{"formula": "MgRhScZn", "sg": "#216", "xc": "HSE", "average DOS within approximately ±0.4 eV of the Fermi level [states/eV per atom]": 0.496}
{"formula": "AlGaNP", "sg": "#8", "case": "substitutional Te on the P site (site 2 of 3), sublattice concentration 1/9", "xc": "GGA-PBEsol", "substitutional energy [eV]": 1.97}
{"formula": "Pt4RhTa5(101) surface", "sg": "#123", "case": "11.1-Å-thick slab", "xc": "r²SCAN+rVV10+SOC", "vacuum work function [eV]": 4.71}
{"formula": "paolovite (Pd2Sn)", "case": "substitutional Ti on the Sn site, sublattice concentration 1/8", "xc": "rev-vdW-DF2", "average DOS within approximately ±0.4 eV of the Fermi level [states/eV per atom]": 0.424}
{"formula": "InGaNAs", "sg": "R3m", "case": "(11-20) surface, 5.6 Å film", "xc": "DFT-LDA", "VBM depth below vacuum [eV]": 4.99}
{"formula": "Al3InP2Sb2(11-20) surface", "sg": "#156", "case": "8.3-Å-thick slab", "xc": "HSE", "calculated band gap [eV]": 1.85}
{"formula": "CaLa5(110) surface", "sg": "#123", "case": "5.1-Å-thick slab", "xc": "r²SCAN+SOC", "average DOS within approximately ±0.2 eV of the Fermi level [states/eV per atom]": 1.637}
{"formula": "Al3Cu3Ti2", "sg": "#47", "case": "neutral Al monovacancy (site 2 of 3), 32-atom host supercell, chemical potentials taken from the elemental phases", "xc": "r²SCAN", "defect formation energy [eV]": 2.47}
{"formula": "Ga4La3Y", "sg": "#123", "xc": "r²SCAN", "average DOS within approximately ±0.4 eV of the Fermi level [states/eV per atom]": 0.546}
{"formula": "InSiTe3", "sg": "#162", "case": "2D sheet, 2L", "xc": "HSE06+D3", "energy of cleavage [J/m^2]": 0.21}
{"formula": "AgPt5(010) surface", "sg": "#65", "case": "11.8-Å-thick slab", "xc": "EAM (force field)", "surface energy σ [J/m^2]": 2.54}
{"formula": "Ba2Au3Ga4Ge", "sg": "P-4m2", "case": "neutral Au vacancy (4-fold site), 30-atom cell, from the pure elements", "xc": "HSE", "remark": "doubtful: it includes the strain energy of another functional's geometry", "defect formation energy [eV]": 0.79}
{"formula": "Pb3S4Se2Sn3", "sg": "#156", "case": "neutral antisite Pb on the Se sublattice (next to 6 Sn), supercell of 36 atoms", "xc": "r²SCAN", "calculated gap between the highest occupied and lowest unoccupied levels [eV]": 0.000}
{"formula": "Cu2Si2U", "sg": "#139", "xc": "HSE", "calculated band gap [eV]": 0.00, "experiment": "band gap = 0 eV (a metal, no gap)"}
{"formula": "Cu5Pt", "sg": "#123", "xc": "optPBE-vdW", "volume per atom [Å³ per atom]": 12.9}
{"formula": "V2Ru3Ge2", "sg": "R3m", "case": "(11-20) surface, 8.3 Å film", "xc": "HSE", "remark": "doubtful: it includes the strain energy of another functional's geometry", "surface energy σ [J/m^2]": 2.44}
{"formula": "Hf2O8TiZr", "sg": "#111", "case": "neutral Hf monovacancy, 24-atom host supercell, chemical potentials taken from the elemental phases", "xc": "LAK", "remark": "doubtful: it includes the strain energy of another functional's geometry", "defect formation energy [eV]": 17.88}
{"formula": "Mo3W4", "sg": "#160", "xc": "HSE", "calculated band gap [eV]": 0.00}
{"formula": "NbSe8TiW2", "sg": "#187", "case": "substitutional Sb on the W site, sublattice concentration 1/8", "xc": "r²SCAN+rVV10", "substitutional energy [eV]": 3.92}
{"formula": "La9AlSn2", "sg": "P4/mmm", "case": "Sb substituting for Sn, 1 in 4", "xc": "vdW-DF3-opt1", "remark": "doubtful: it includes the strain energy of another functional's geometry", "substitutional energy [eV]": -0.54}
{"formula": "NiRu2Sc3(110) surface", "sg": "#123", "case": "6.7-Å-thick slab", "xc": "r²SCAN", "surface energy σ [J/m^2]": 2.04}
{"formula": "CuBiO3", "sg": "P21/c", "case": "(001) surface, 12.6 Å film", "xc": "r²SCAN", "calculated minimum vertical band gap [eV]": 0.725}
{"formula": "C4MoTiZr2", "sg": "#2", "case": "substitutional P on the C site (next to 2 Mo, 1 Ti and 3 Zr), sublattice concentration 1/16", "xc": "HISS", "average DOS within approximately ±0.4 eV of the Fermi level [states/eV per atom]": 0.178}
{"formula": "CNSn2Zr4", "sg": "#164", "xc": "DFT-LDA", "remark": "doubtful: it includes the strain energy of another functional's geometry", "ΔEf [eV atom⁻¹]": -1.14}
{"formula": "Sr4Zn2AlSi5", "sg": "P-6m2", "case": "Ga substituting for Zn, 1 in 6", "xc": "GGA-PBEsol", "remark": "doubtful: the cells may differ in a second way, such as a distortion that only some of them made, so their differences needn't come from the stated change", "average DOS within approximately ±0.4 eV of the Fermi level [states/eV per atom]": 0.387}
{"formula": "Ag5Al3", "sg": "#8", "case": "neutral interstitial H, 32-site supercell, μ_Ag at the Ag-rich limit", "xc": "HSE", "remark": "doubtful: it includes the strain energy of another functional's geometry", "defect formation energy [eV]": 0.97}
{"formula": "Al2InTi9", "sg": "#123", "case": "neutral Al monovacancy, supercell of 24 atoms", "xc": "GGA-PBEsol", "average DOS within approximately ±0.4 eV of the Fermi level [states/eV per atom]": 1.313}
{"formula": "TeAsCl", "sg": "P3m1", "case": "sheet, 1 layer", "xc": "DFT-LDA", "remark": "doubtful", "VBM depth below vacuum [eV]": 5.52}
{"formula": "MnAs2F12", "sg": "P-1", "xc": "r²SCAN+rVV10", "remark": "doubtful", "hole eff. mass (directional harmonic avg.) [m0]": 6.554}
{"formula": "CaRhZn", "sg": "C2/m", "case": "neutral Rh-on-Zn antisite, 36-atom cell", "xc": "GGA-PBEsol", "remark": "doubtful: it relaxed to a cell whose proportions differ from the given one's by over 8%", "average DOS within approximately ±0.4 eV of the Fermi level [states/eV per atom]": 0.587}
{"formula": "BaZnSe2", "sg": "P42/m", "case": "Sb substituting for Zn, 1 in 8", "xc": "HSE", "substitutional energy [eV]": 2.17}
{"formula": "Fe3Co2Pt", "sg": "P-3m1", "xc": "SevenNet-l3i5 (machine-learned potential)", "volume per atom [Å³ per atom]": 12.1}